Calculated properties

DFT (PBE) gives a sheet of MnFeCl4 a DOS(E_F) of 0.943 states/eV per atom, a spin polarization around the Fermi energy of -100 % and a highest spin moment of any atom of 4.530 Bohr magnetons.
PW91 predicts that a two-dimensional crystal of CaI₂ (calcium diiodide) has an electron affinity of 2.87 eV.
GW (G₀W₀@PBE) predicts that rock-salt burnt lime [Fm3̄m, no. 225] has a theoretical min. direct gap of 6.353 eV. Experimentally, it has a smallest direct gap of 7.08 eV (assigned to Γ though others put the least direct gap at X, at an unstated temperature).
r2SCAN+D3(BJ) gives Ti₂CuLaO₆ [P4/mmm, no. 123] a cell volume per atom of 11.5 A^3/atom.